Calculated properties

According to r2SCAN, ordered ZnS0.5Te0.5 (P3m1, #156) (under uniaxial strain of -1.5% in the [0001] direction) has a mean transverse strain of 0.390 %.

According to r2SCAN, TiAs (P-6m2) has a density of 5.799 g/cm³, a mean distance to the nearest neighbour of 2.616 Å, a lattice constant a of 3.485 Å, a lattice constant c of 3.343 Å and a mean distance from the As site to its 6 nearest neighbours of 2.616 Å.

At the r2SCAN level, ordered AlAs0.2Sb0.8 (R3m, #160) (at p = 6 GPa) (remark: without LO-TO splitting) shows a highest zone-center phonon frequency of 393 cm-1.

At the r2SCAN level, Ta2ZnAl intermetallic (Amm2, #38) (+3% biaxial strain parallel to (001)) shows a volume of 17 Å³/atom.

At the PBEsol0+SOC level, PtS (P42/mmc) (-1% uniaxial strain along [100]) shows a lowest optical phonon at the zone centre (negative if imaginary) of 115.5 cm⁻¹.

According to r2SCAN, L12 Ni3Mn (under uniaxial strain of +2% in the [001] direction) has a lowest optical phonon at the zone centre (negative if imaginary) of 207.9 cm⁻¹.

At the AM05 level, the gallium aluminum phosphide GaAl2P3 (P3m1, #156) (-2.4% [0001] uniaxial strain, lateral dimensions fixed) shows an energy relative to the unstrained cell of 6.362 meV/atom and a uniaxial stress, positive in tension of -4.161 GPa.

At the PET-OMAD-S (machine-learned potential) level, CsCl-type InLa (Pm-3m) (remark: without LO-TO splitting) shows a highest zone-center phonon frequency of 101 cm-1.

At the PBEsol level, indium monoantimonide-IV (Cmcm, #63) shows a volume of 27 Å³/atom. When InSb (F-43m) is measured, the volume is 33.85 Å³/atom (diffraction).

According to PBEsol+DMFT, A15 SnMo3 has a largest lasting moment of a d shell in the paramagnet of 0.091 μB, a largest instantaneous moment of a d shell of 1.769 μB and a mass enhancement of the quasiparticles of 1.120.

According to SevenNet-0 (machine-learned potential), CsRbV2N4 (F-43m) has a shear modulus (Hill average) of 30.07 GPa, a Young's modulus (Hill average) of 82.39 GPa, a highest zone-centre vibration of the computed cell of 905.0 cm⁻¹, a Poisson's ratio (Hill average) of 0.370, a longitudinal speed of sound in a polycrystal of 5.832 km/s and a transverse speed of sound in a polycrystal of 2.651 km/s.

At the PET-MAD-S 1.6 (machine-learned potential) level, the barium lithium germanide Ba2Li3Ge (R-3m, #166) (remark: doubtful: it relaxed to a cell whose proportions differ from the given one's by over 8%) shows a bulk modulus of 18 GPa.